First-principles data

crystal & symmetry & system & method & remark & result & measured \\
\hline
AgCrTe$_{2}$ & R3m, no. 160 & - & PBE0 & - & largest spin moment on one atom 3.305 μB & - \\
Au3CdSn & P3m1 & +3.6% shear strain between [11-20] and [0001] & LDA & - & density of states within about 0.2 eV of the Fermi level 0.263 states/eV per atom; energy relative to the unstrained cell 2.660 meV/atom; shear stress 1.163 GPa & - \\
Nb$_{4}$VN$_{5}$ & P$\bar{6}$m2, no. 187 & - & LDA & - & volume 10 Å³ per atom & - \\
Al2SeS & - & sheet & PBE & - & mean distance to the nearest neighbour 2.399 Å; height between the outermost atoms 4.822 Å; lattice constant a 3.677 Å; mean distance from the Al site to its 4 nearest neighbours 2.448 Å & - \\
SrFeCO$_{2}$ & P4/mmm, no. 123 & uniaxial strain ∥ [001]: -4.5%, transverse dimensions constant & SevenNet-0 (machine-learned potential) & - & energy relative to the unstrained cell 39.96 meV/atom; uniaxial stress, positive in tension -27.20 GPa & - \\
Cd$_{3}$ZnTe$_{4}$ & Cm, no. 8 & under biaxial strain of +3% in the (001) plane & HSE06@PBE & - & calculated smallest direct gap 1.216 eV & - \\
Cs2CuBiF6 & Fm-3m & - & MACE-MPA-0 (machine-learned potential) & - & volume 20 Å³ per atom & - \\
Ba2ZrTiO6 & P4/mmm & +3% biaxial strain in the (001) plane, other dimensions held & PBEsol & - & calculated band gap 1.6 eV & unstrained Ba2ZrTiO6 (alloy, Pm-3m): band gap = 3.3 eV (diffuse reflectance) \\
InAlPSb & Pmm2 & +1.5% biaxial strain in the (010) plane & SevenNet-l3i5+D3(BJ) (machine-learned potential) & - & energy relative to the unstrained cell 4.318 meV/atom; mean in-plane stress, positive in tension 1.695 GPa & - \\
ZrO$_{2}$ & P4$_{2}$/nmc, no. 137 & - & LAK & doubtful & hole mass (harmonic mean over directions) 1.504 m_e & - \\
PtSTe & P-6m2 & - & LDA & doubtful: it includes the strain energy of another functional's geometry & energy of formation 0.0 eV per atom & - \\
GeBi$_{2}$S$_{2}$Te$_{2}$ & - & 2D sheet, +1.5% in-plane biaxial strain & RPBE & doubtful & ionization potential 5.3 eV & - \\
MoP & P6$_{3}$/mmc, no. 194 & - & PBEsol & doubtful & density of states at the Fermi level 0.458 states/eV per atom & - \\
Sn$_{3}$Ge$_{5}$ & Pm, no. 6 & biaxially strained by +1% in the (001) plane, cell otherwise fixed & PBEsol & - & density of states within about 0.2 eV of the Fermi level 0.125 states/eV per atom; energy relative to the unstrained cell 1.870 meV/atom; mean in-plane stress, positive in tension 1.219 GPa & - \\
CrMoN$_{2}$ & P3m1, no. 156 & - & SevenNet-0 (machine-learned potential) & - & bulk modulus 311 GPa & - \\
LaCN$_{2}$Cl & P2$_{1}$/m, no. 11 & under biaxial strain of +4.5% in the (001) plane & PBEsol & - & hole mass (harmonic mean over directions) 2.304 m_e; energy relative to the unstrained cell 33.89 meV/atom; mean in-plane stress, positive in tension 7.232 GPa & - \\